Calculated properties

Calculations on tetragonal ScCd₄ (space group I4/m, tetragonal) (ε_[001] = -1%, uniaxial) with PBE yield a N(EF) of 0.523 states/eV per atom.

With LDA, we obtain for ZrNbN2 (space group P3m1) (+0.75% shear strain between [1-100] and [0001]) a N(EF) of 0.809 states/eV per atom, an average Fermi velocity of 2.703 10⁵ m/s, a strain energy per atom of 0.104 meV per atom and a σ_shear of 0.299 GPa.

With revPBE, we obtain for rhombohedral Si₂CGe (space group R3m, rhombohedral) a N(EF) of 0.215 states/eV per atom and an average Fermi velocity of 7.196 10⁵ m/s.

Calculations on TaSiC2 (space group P63mc) (at 12 GPa) with r2SCAN yield a N(EF) of 0.325 states/eV per atom.

With r2SCAN, we obtain for trigonal SiTe₂ (space group P3̄m1, trigonal) (lattice parameters set to VTe₂ values) a N(EF) of 0.389 states/eV per atom and an average Fermi velocity of 7.472 10⁵ m/s.

With PBEsol, we obtain for hexagonal Mg₆BSi₂ (space group P6̄2m, hexagonal) a N(EF) of 0.211 states/eV per atom.

Calculations on cubic Si₄Ge₃C (space group P4̄3m, cubic) (ε_[111] = -0.5%, uniaxial) with GFN1-xTB (tight binding) yield a N(EF) of 0.104 states/eV per atom, a strain energy per atom of 0.231 meV per atom and a uniaxial normal stress (compression negative) of -0.735 GPa.

With r2SCAN, we obtain for HfTiN (space group Pmn21) a N(EF) of 0.436 states/eV per atom.

With LDA, we obtain for CuZnAlSb2 (space group Pmmm) a N(EF) of 0.393 states/eV per atom.

Calculations on monoclinic CdAuP₃ (space group C2/m, monoclinic) (-3% (010) biaxial strain) with WC yield a N(EF) of 0.230 states/eV per atom and an average in-plane stress (tensile positive) of -3.559 GPa.

With PBEsol, we obtain for monoclinic Fe₃Co₂Ni₂ (space group Cm, monoclinic) a N(EF) of 1.064 states/eV per atom, a spin polarisation near the Fermi level of -65.99 % and a largest atomic spin magnetic moment of 2.581 μ_B.

Calculations on cubic HfSi (space group Pm3̄m, cubic) with PBEsol yield a N(EF) of 1.258 states/eV per atom and a total-energy difference E − E_Pnma of 573.7 meV per atom.

Calculations on trigonal NbMoSe₃S (space group P3m1, trigonal) (-1.5% (0001) biaxial strain) with LDA yield a N(EF) of 0.508 states/eV per atom.

Calculations on L10 NiFe (space group P4/mmm, tetragonal) (at 15 GPa) with LDA yield a N(EF) of 0.888 states/eV per atom, an average Fermi velocity of 3.361 10⁵ m/s, a spin polarisation near the Fermi level of 13.09 % and a largest atomic spin magnetic moment of 2.115 μ_B. Experiment gives NiFe (alloy, Fm-3m) at ambient pressure an ordered moment of 2.6 μB (for Fe, neutron diffuse scattering).

With LDA, we obtain for monoclinic Pt₅NiGe₂Si₂ (space group Cm, monoclinic) a N(EF) of 0.385 states/eV per atom.

Calculations on rhombohedral YNbC₂ (space group R3̄m, rhombohedral) with PBEsol yield a N(EF) of 0.175 states/eV per atom and an average Fermi velocity of 5.049 10⁵ m/s.

With RPBE, we obtain for cubic Laves phase HfV₂ a N(EF) of 2.696 states/eV per atom.

With r2SCAN, we obtain for rhombohedral BiAuNAs (space group R3m, rhombohedral) (at 3 GPa) a N(EF) of 0.514 states/eV per atom and an average Fermi velocity of 4.078 10⁵ m/s.

Calculations on cubic MgZrAgTl (space group F4̄3m, cubic) with r2SCAN yield a N(EF) of 0.402 states/eV per atom and an average Fermi velocity of 4.680 10⁵ m/s.

Calculations on orthorhombic PdAuSn₈ (space group C222, orthorhombic) with r2SCAN (remark: doubtful) yield a N(EF) of 0.413 states/eV per atom.

Calculations on rhombohedral ZnSiPSb (space group R3m, rhombohedral) (lattice parameters set to ZnSiPBi values) with PBE yield a N(EF) of 0.518 states/eV per atom and an average Fermi velocity of 4.398 10⁵ m/s.

With r2SCAN, we obtain for hexagonal RuBN₂ (space group P6̄m2, hexagonal) a N(EF) of 0.243 states/eV per atom and an average Fermi velocity of 6.258 10⁵ m/s.

Calculations on tetragonal NiWNb₂Mo₄ (space group P4/mmm, tetragonal) (+0.5% (001) biaxial strain) with PBE yield a N(EF) of 1.256 states/eV per atom and an average in-plane stress (tensile positive) of 1.777 GPa.

Calculations on monoclinic CoNi₃Si₄ (space group Pm, monoclinic) with PBE yield a N(EF) of 0.252 states/eV per atom.